Simulation summary

- cubic ZrBaO3: r²SCAN ΔHf -3.58 eV atom⁻¹; vs observed: formation enthalpy = -1780 kJ/mol, or -3.689 eV/atom (298 K, Barin's thermochemical tables)
- AgSbTe(100) surface in No. 12: r²SCAN work function φ 4.49 eV
- BeCu2GeSe4 in No. 121: r2SCAN+rVV10 B0 75 GPa
- AgSr in No. 62: r²SCAN B0 30 GPa
- Zr7CuO16 in No. 1: r²SCAN site magnetic moment (max.) 1.00 Bohr magnetons, magnetization 0.00 T, magnetic energy difference ΔE = E_other − EFM (lowest-energy other order) -2 meV per magnetic atom
- YAlC in Cmcm, neutral Al vacancy: r2SCAN+rVV10 net magnetic moment of the vacancy supercell relative to the pristine supercell 0.00 Bohr magnetons
- HfMg2N2 in No. 164: r2SCAN+rVV10 magnetic moment per atom 0.00 μB/atom
- Sn2Au4K(110) surface in No. 140: r²SCAN (remark: on (110), C next to Au and K, H to Au) DFT-r2SCAN reaction barrier for CH4 dissociation starting from the free molecule and clean surface 1.959 eV, Ea(CH4* dissociation, r2SCAN) 2.08 eV, DFT-r2SCAN transition-state energy for bond cleavage in CH4 1.96 eV, r2SCAN dissociative adsorption energy of CH4 (adjacent fragments) 1.31 eV
- Na2RbSbSe4 in No. 121: HSEsol ΔHf -0.88 eV atom⁻¹
- SnCu2Tl2S4 in No. 72: HSEsol calculated E_gap 0.98 eV; vs observed: band gap = 1.4 eV (powder)
- CdGa2Se2 in R-3m: r²SCAN (remark: or more) energy separation to the next band at the valence band maximum 3.00 eV
- LaB3O6 in No. 15: an optimally tuned hybrid with spin-orbit coupling calculated E_gap 9.03 eV
- Cd5Al2Te8 in I-4m2: r2SCAN+rVV10 magnetic moment per atom 0.00 μB/atom
- Ba3As4(111) surface in No. 43: r2SCAN+rVV10 surface formation energy 0.57 J m⁻²
- V7RuSc8O32 in No. 5: r²SCAN site magnetic moment (max.) 1.39 Bohr magnetons, magnetization 0.00 T, magnetic energy difference ΔE = E_other − EFM (lowest-energy other order) -6 meV per magnetic atom
- ordered Sn0.5Si0.5Se in No. 26: HSE06 calculated direct band gap 1.13 eV, bandgap calculated with spin–orbit coupling (SOC) 0.63 eV
- FeMo4Ta5(11-23) surface in No. 166: r²SCAN surface formation energy 3.12 J m⁻²
- FeCaPH(102) surface in No. 129: RPBE RPBE molecular adsorption energy of N2 -0.38 eV
- hardystonite (ZnCa2Si2O7), (101)-oriented surface: band alignment in G0W0 (on r2SCAN's bands) G0W0 ionization potential 8.51 eV, one-shot GW electron affinity at the most stable facet 1.26 eV
- SrGa2 in P6/mmm, (10-11) surface: RPBE E_ads(N) from RPBE 0.07 eV
- Nb2Te in No. 12: r2SCAN+D4 magnetic moment per atom 0.00 μB/atom
- PrCuO2 in R-3m: r²SCAN shear modulus of elasticity 27 GPa, Young's modulus of elasticity 76 GPa
- Ge2Te3 in P-31m, (0001) surface: r2SCAN+D4 surface formation energy 0.14 J m⁻²
- AlMo3V4 in No. 123: PBEsol B0 217 GPa